Calculated properties

When K5PS (space group P4/mmm) is calculated with HSE06, the theoretical band gap is 1.3 eV. We ran r2SCAN+D3(BJ)-ATM on LaSeO3Cl (space group No. 11) and found that its average electronic part of the relative permittivity is 2.890 and its directionally averaged long-wavelength refractive index is 1.700. When BaMnGa2Ge (space group P4/mmm) (-1.2% biaxial strain in the (100) plane) is calculated with N12, the average DOS within approximately ±0.2 eV of the Fermi level is 0.401 states/eV per atom, the elastic strain energy is 4.586 meV atom⁻¹ and the average in-plane stress (σxx + σyy)/2 (tensile > 0) is -3.113 GPa. When TaPO5 (space group No. 129) (under 10 GPa) is calculated with r2SCAN, the theoretical band gap is 4.3 eV. We ran HSE06 on ordered PbZr0.5Hf0.5O3 (space group No. 160) and found that its compression modulus is 134 GPa. We ran HSE06 on titanium zinc nitride (Ti3ZnN2) (space group No. 194) and found that its volume is 12 Å³/atom. We ran HISS on KAg2SbSe4 (space group No. 121) (+0.5% (100) biaxial strain) and found that its volume is 29 Å³/atom. When manganese oxide (MnO) (space group No. 36) is calculated with PBEsol, the D_calc is 4.921 g/cc, the mean distance to the closest neighbouring atom is 1.975 Å, the lattice parameter a is 3.306 Å, the lattice constant b is 5.300 Å, the length of lattice vector c is 5.463 Å and the average distance from the O site to its 4 nearest neighbors is 1.988 Å. Measurements on MnO (Fm-3m) find a density of 5.37 g/cm³ (296 K). We ran HSE06 on CrCuTe4 (space group P2/m) (-3% biaxial strain in the (100) plane) and found that its magnetization M is 0.5 μB per atom. We ran PET-OMat-S+D3(BJ) (machine-learned potential) on ordered AlAs0.25P0.75 (space group No. 38) and found that its volume is 21 Å³/atom. When beta-V2O5 (space group No. 11) is calculated with SCAN+rVV10, the volume is 11 Å³/atom. In the lab, V2O5 (Pmmn) shows a volume of 12.65 Å³/atom (diffraction). When InAl3As2Sb2 (space group R3m) is calculated with PBEsol, the me* is 0.07 m_e. When ordered Rb0.5Na0.5NbO3 (space group No. 6) is calculated with LDA (remark: doubtful: it includes the strain energy of another functional's geometry), the formation energy per atom is -2.9 eV atom⁻¹. We ran HSE06 on Sr3Mg3N2Sb2 (space group No. 69) and found that its formation energy per atom is -0.8 eV atom⁻¹. We ran MACE-MPA-0 (machine-learned potential) on cesium tantalum bismuth oxide (Cs2TaBiO6) (space group No. 225) (remark: without LO-TO splitting) and found that its highest-frequency Γ mode without LO–TO splitting is 587 1/cm. When In3SbTe2 (space group Immm) (at 1 GPa) is calculated with PBEsol (remark: without LO-TO splitting), the highest-frequency Γ mode without LO–TO splitting is 134 1/cm. We ran LDA on Nb5Fe (space group P4/mmm) (+1.6% biaxial strain in the (001) plane) and found that its magnetization M is 0.1 μB per atom. When AgGaGeSe4 (space group No. 82) is calculated with PBEsol, the wavenumber of the lowest-lying optical phonon at the Brillouin zone centre (negative if imaginary) is 51.10 1/cm. When the Ti-Nb-Rh-Al compound TiNbRh4Al2 (space group No. 25) (at the lattice parameters of TiNbCo4Al2) is calculated with GAM (remark: doubtful: the average over energy may be far from the value at the Fermi level itself, and can even change the other way), the average DOS within approximately ±0.2 eV of the Fermi level is 0.637 states/eV per atom. We ran r2SCAN on ordered PbGe0.25Sn0.75 (space group No. 38) (-2.4% (010) biaxial strain) and found that its average DOS within approximately ±0.2 eV of the Fermi level is 0.147 states/eV per atom, its elastic strain energy is 9.820 meV atom⁻¹ and its average in-plane stress (σxx + σyy)/2 (tensile > 0) is -1.755 GPa. We ran mBEEF on TaPd (space group P4/nmm) and found that its formation energy per atom is -0.4 eV atom⁻¹. We ran optB88-vdW on the Y-Ta-Al compound YTaAl (space group No. 129) and found that its average DOS within approximately ±0.2 eV of the Fermi level is 0.832 states/eV per atom. We ran MS-PBEl on In3BP3As (space group No. 8) and found that its theoretical band gap is 0.3 eV. We ran r2SCAN on γ''-NbNi3 (space group I4/mmm) and found that its ab-plane ρ × λ is 11.85 10⁻¹⁶ Ω m² and its bulk resistivity × MFP, c direction is 17.85 10⁻¹⁶ Ω m².